Computed values

crystal; space group; case; theory; formation energy per atom [eV atom⁻¹]; experimental value
gamma-indium sesquiselenide; P6_1, No. 169; -; r²SCAN+rVV10; -0.67; In2Se3 (phase not stated): formation enthalpy -82.2 kcal/mol (298 K, combustion calorimetry)
monoclinic SrZnSbH; Cm, No. 8; -; hybrid DFT (HSE06); -0.69; -
hexagonal SrAs (strontium arsenide); P-62m, No. 189; -; r²SCAN+rVV10; -1.30; -
orthorhombic LiLa4CoO8 (lithium lanthanum cobalt oxide); Cmmm, No. 65; -; DFT (PBE); -2.83; -
CsK2FeF6; F-43m; -; r²SCAN+U; -2.94; -
NiAs-type vanadium(II) sulfide; -; spin-restricted; DFT (r2SCAN); -1.01; VS (B8, P63/mmc): formation enthalpy -188 kJ/mol (298 K)
tetragonal KAcSn2O6 (potassium actinium tin oxide); P4/mmm, No. 123; -; r²SCAN+rVV10; -2.46; -
calcite lutetium orthoborate; -; -; DFT (PBE); -3.05; -
GdRu4Sn6; I-42m; -; DFT (r2SCAN); -0.33; -
trigonal Fe7Ir8 intermetallic; P-3m1, No. 164; -; DFT (r2SCAN); -0.11; -
orthorhombic Ca2MnO3 (calcium manganese oxide); Fddd, No. 70; -; DFT (r2SCAN); -2.74; -
hexagonal V4MoGaC4 (vanadium molybdenum gallium carbide); P-6m2, No. 187; spin-restricted; DFT (r2SCAN); -0.51; -
chalcostibite copper antimony disulphide; -; spin-restricted; DFT (PBE); -0.26; CuSbS2 (Pnma): formation enthalpy -126.9 kJ/mol, or -0.3288 eV/atom (powder, 298 K, EMF with a Cu+ solid electrolyte)
ThCr2Si2-type TlCo2S2; -; -; DFT (PBE); -0.35; -
triclinic lithium bisulfate; P1, No. 1; -; r²SCAN+rVV10; -1.63; LiHSO4 (P21/c): formation enthalpy -1143 kJ/mol
rhombohedral FeTeI7; R3m, No. 160; -; DFT (PBE); -0.13; -
monoclinic LuMnF6 (lutetium manganese fluoride); C2/c, No. 15; -; r²SCAN+U; -3.50; -
tetragonal Ti2Pd2In intermetallic; P4_2/mnm, No. 136; -; DFT (r2SCAN); -0.54; -
tetragonal holmium lithium fluoride; I4_1/a, No. 88; -; hybrid DFT (HSE06); -3.95; -
triclinic Fe3Cl8 (iron chloride); P1, No. 1; -; DFT (r2SCAN); -1.08; -
tetragonal Ag3NbS4 (silver niobium sulfide); I-42m, No. 121; -; vdW-DF-cx; -0.41; -
Bi2SnTe4; R-3m; -; DFT (PBE); -0.26; formation enthalpy -170.5 kJ/mol (298 K, EMF)
Cs2LiCeBr6 elpasolite; -; -; DFT (r2SCAN); -2.09; -
triclinic Cs2Li2PbO4 (cesium lithium lead oxide); P-1, No. 2; -; DFT (r2SCAN); -1.51; -
CsAlTiO4; F-43m; -; DFT (r2SCAN); -3.07; -
tetragonal YNi2Si2 (yttrium nickel silicide); I4/mmm, No. 139; -; DFT (r2SCAN); -0.87; -
rhombohedral Li4PrZnSb3 (lithium praseodymium zinc antimonide); R3m, No. 160; -; r²SCAN+rVV10; -0.78; -
triclinic caesium dicyanamide; P1, No. 1; -; r²SCAN+rVV10; -0.25; -
V2CN; P63/mmc; -; DFT (r2SCAN); -0.86; -
NaBeF3; Pnma; -; r²SCAN+rVV10; -3.31; -
tetragonal ZrRu2Si2 (zirconium ruthenium silicide); I4/mmm, No. 139; -; DFT (r2SCAN); -0.84; -
BaLu3ZrN5; R3m; -; DFT (r2SCAN); -1.75; -